{"compound": "trigonal AlB₃N₃As", "space_group": "P3m1", "method": "GFN1-xTB (tight binding)", "mean atomic volume [Å3/atom]": 11.3}
{"compound": "tetragonal MnPt₂Ni₉", "space_group": "P4/mmm", "method": "DFT (LDA)", "density of states N(E) averaged over approximately E_F ± 0.4 eV [states/eV per atom]": 1.437, "spin polarization near the Fermi level [%]": -37.26, "largest atomic spin magnetic moment [Bohr magnetons]": 3.267}
{"compound": "rhombohedral HgMnSSe", "space_group": "R3m", "method": "DFT (LDA)", "remark": "not the ground state", "ρ_calc [g cm⁻³]": 6.393, "average nearest-neighbor distance [angstrom]": 2.395, "lattice constant a [angstrom]": 4.079, "unit-cell parameter c [angstrom]": 19.82, "average nearest-neighbor distance at the 4-coordinate Mn site [angstrom]": 2.427}
{"compound": "trigonal InAl₂As₂Bi", "space_group": "P3m1", "method": "DFT (LDA)", "elastic stiffness constant C33 [GPa]": 104.4, "elastic stiffness constant C44 [GPa]": 20.27, "ν_VRH": 0.312, "longitudinal sound velocity v_l (polycrystalline) [km s⁻¹]": 3.947, "isotropic aggregate V_S [km s⁻¹]": 2.061, "Debye characteristic temperature from elastic data [K]": 229.9}
{"compound": "orthorhombic CoMnB₂", "space_group": "Pmn2₁", "system": "-0.8% uniaxial strain along [100]", "method": "DFT (PBE)", "lattice constant a [angstrom]": 2.997, "lattice parameter b [angstrom]": 5.329, "unit-cell parameter c [angstrom]": 4.018, "ρ_calc [g cm⁻³]": 7.013, "average nearest-neighbor distance [angstrom]": 1.965, "shortest Mn nearest-neighbour distance [angstrom]": 2.137}
{"compound": "MgVPCl", "space_group": "P4/mmm", "method": "r²SCAN+rVV10", "largest atomic spin magnetic moment [Bohr magnetons]": 2.557}
{"compound": "orthorhombic Al₂TlKF₈", "space_group": "Cmmm", "method": "DFT (PBEsol)", "electron effective mass [mₑ]": 0.74}
{"compound": "MgZnO2", "space_group": "P3m1", "system": "-1% biaxial strain in the (0001) plane", "method": "rigid-ion Morse (force field)", "strain energy per atom [meV per atom]": 1.210, "average in-plane stress (σ_xx + σ_yy)/2 (tensile > 0) [GPa]": -1.671}
{"compound": "cubic SnHfSr₂O₆", "space_group": "Fm-3m", "method": "SevenNet-l3i5 (machine-learned potential)", "mean atomic volume [Å3/atom]": 14.0}
{"compound": "trigonal Se", "space_group": "P3₁21", "method": "DFT (LDA)", "mean atomic volume [Å3/atom]": 23.5, "experiment": "volume 26.10 Å³/atom (diffraction)"}
{"compound": "hexagonal MoN", "space_group": "P6₃/mmc", "system": "-3% biaxial strain in the (0001) plane", "method": "DFT (LDA)", "density of states N(E) averaged over approximately E_F ± 0.2 eV [states/eV per atom]": 0.394}
{"compound": "hexagonal SnGaFe₆", "space_group": "P-6m2", "system": "spins ferromagnetic", "method": "DFT (r2SCAN)", "remark": "doubtful: it includes the strain energy of another functional's geometry", "formation energy [eV per atom]": 0.02}
{"compound": "Cd3SeTe2", "space_group": "P-3m1", "system": "at 1.5 GPa", "method": "DFT (PBEsol)", "mean atomic volume [Å3/atom]": 24.9}
{"compound": "protoenstatite (MgSiO₃)", "system": "-4.5% biaxial strain in the (010) plane", "method": "HSE06@PBE", "calculated minimum direct band gap [eV]": 6.852, "experiment": "unstrained MgSiO3 (enstatite, Pbca): band gap 8.8 eV (300 K, normal-incidence specular reflectance)"}
{"compound": "orthorhombic RbTl₅Cl₅Br", "space_group": "Pmmm", "system": "-0.8% biaxial strain in the (001) plane", "method": "PET-OMat-S (machine-learned potential)", "mean atomic volume [Å3/atom]": 35.6}
{"compound": "rhombohedral ReSSe", "space_group": "R3m", "method": "r²SCAN+rVV10", "remark": "doubtful: it relaxed to a cell whose proportions differ from the given one's by over 8%", "mean atomic volume [Å3/atom]": 19.6}